TaBiPb2O6 (space group No. 87)
functional: HSE06@PBE
theoretical smallest direct gap: 2.814 eV

CeSi (space group Pnma), -3% uniaxial strain along [010]
functional: DFT (PBE)
net moment: 0.39 μB/atom
experimental value: unstrained CeSi (orthorhombic FeB-type, Pnma): saturation moment per atom = 0.875 μB (single crystal)

ordered Sn0.5Ge0.5S (space group No. 31)
functional: rVV10
theoretical band gap: 0.90 eV

VSnS4 (space group Cmmm)
functional: SCAN
density of states within about 0.2 eV of the Fermi level: 0.273 states/eV per atom
spin polarisation near the Fermi level: 69.71 %
largest spin moment on one atom: 1.339 μB